| crystal | symmetry | method | remark | result | experiment |
|---|---|---|---|---|---|
| Pb7PdAl16Se16S16 | C2 | HSEsol | with spin-orbit coupling | formation energy ΔEcp relative to the most competing phases 43 meV/atom | - |
| O3 Y2 | No. 137 | r²SCAN | - | V/N 15.4 Å³/atom | O3 Y2 (Ia-3): volume = 14.81 Å³/atom (diffraction) |
| Co1 Mg4 O48 P16 V3 | No. 2 | r2SCAN+U | - | ρ_calc 3.02 g/cm³; formation energy ΔEcp relative to the most competing phases 6 meV/atom | - |
| Cr1 Mg1 Pt2 | No. 123 | r²SCAN | - | largest site-resolved magnetic moment 3.46 μB; Js 0.00 T; magnitude of the spin polarization at the Fermi level 0.00 %; min(E_non-FM) − EFM -57 meV per magnetic atom | - |
| Be2 O3 Zn1 | No. 119 | HSEsol | - | computed min. direct gap 5.10 eV; ρ_calc 4.48 g/cm³; formation energy ΔEcp relative to the most competing phases 96 meV/atom | - |
| Rb2MgMn2ZnAs4 | C222 | r²SCAN | - | compression modulus 27 GPa | - |
| Ge | C2/m | r2SCAN+rVV10 | - | magnetic moment per atom 0.00 μ_B/atom | - |
| Ga3 O5 Y12 (110) | No. 230 | r²SCAN | on (110), with the saddle 0.09 eV below the gas | dissociative adsorption barrier of gas-phase H₂ (r2SCAN) 0 eV | - |